Computed values

CoFe2Ge [No. 123] by r²SCAN (remark: doubtful; without LO-TO splitting) → maximum zone-center phonon frequency (no LO-TO splitting) 279 cm^-1
Ga3BN2P2 [P-4m2] by rev-vdW-DF2 (remark: without LO-TO splitting) → maximum zone-center phonon frequency (no LO-TO splitting) 695 cm^-1
L10 PdCu [P4/mmm] by r²SCAN (remark: without LO-TO splitting) → maximum zone-center phonon frequency (no LO-TO splitting) 214 cm^-1
PbSn2Si5 [No. 111], -2.25% uniaxial strain along [001] by LDA (remark: without LO-TO splitting) → maximum zone-center phonon frequency (no LO-TO splitting) 437 cm^-1
GaTaMnC [No. 164] by r²SCAN (remark: without LO-TO splitting) → maximum zone-center phonon frequency (no LO-TO splitting) 694 cm^-1
ScNa2PS4 [No. 10] by r2SCAN+D3(BJ)-ATM (remark: without LO-TO splitting) → maximum zone-center phonon frequency (no LO-TO splitting) 371 cm^-1
ordered YNiGe0.5Si0.5 [No. 187], on the lattice of La2Ni2GeSi by PET-OMat-S (machine-learned potential) (remark: without LO-TO splitting) → maximum zone-center phonon frequency (no LO-TO splitting) 285 cm^-1
AlSb, +1.5% biaxial strain in the (110) plane, other dimensions held by PBEsol (remark: without LO-TO splitting) → maximum zone-center phonon frequency (no LO-TO splitting) 303 cm^-1; vs experiment: unstrained AlSb (F-43m): highest zone-centre phonon = 319 cm⁻¹ (infrared reststrahlen reflectivity)
In2Al2AsBi3 [No. 160] by PET-MAD-S 1.6 (machine-learned potential) (remark: without LO-TO splitting) → maximum zone-center phonon frequency (no LO-TO splitting) 346 cm^-1
bromellite (BeO), at 2 GPa by PBEsol (remark: without LO-TO splitting) → maximum zone-center phonon frequency (no LO-TO splitting) 878 cm^-1; vs experiment: BeO (bromellite, P63mc) at ambient pressure: highest zone-centre phonon = 1097 cm⁻¹ (Raman)
SiAsS [No. 2] by LDA (remark: doubtful: it relaxed to a cell whose proportions differ from the given one's by over 8%; without LO-TO splitting) → maximum zone-center phonon frequency (no LO-TO splitting) 535 cm^-1
ZnCuTi2 [No. 139] by PET-OMat-S (machine-learned potential) (remark: without LO-TO splitting) → maximum zone-center phonon frequency (no LO-TO splitting) 244 cm^-1
BeGeN2 [No. 122], +0.8% biaxial strain in the (100) plane by PBEsol (remark: without LO-TO splitting) → maximum zone-center phonon frequency (no LO-TO splitting) 767 cm^-1
ScYSrTe4 [No. 10], +2.4% biaxial strain in the (001) plane, other dimensions held by HSE06 (remark: without LO-TO splitting) → maximum zone-center phonon frequency (no LO-TO splitting) 219 cm^-1
NbGeAs [I4mm] by PET-OMat-S (machine-learned potential) (remark: without LO-TO splitting) → maximum zone-center phonon frequency (no LO-TO splitting) 226 cm^-1
PtYLiSi [No. 216] by PBEsol (remark: without LO-TO splitting) → maximum zone-center phonon frequency (no LO-TO splitting) 353 cm^-1